Task: estimate the r²SCAN result for rhombohedral C2CaMgO6 (#155).
Answer: calculated smallest direct band-gap energy E_g,dir 6.09 eV

Task: estimate the r²SCAN result for rhombohedral rubidium bismuth fluoride (RbBiF6) (#148).
Answer: atomic volume 17 Å3/atom
Experiment gives it a volume of 16.93 Å³/atom (diffraction).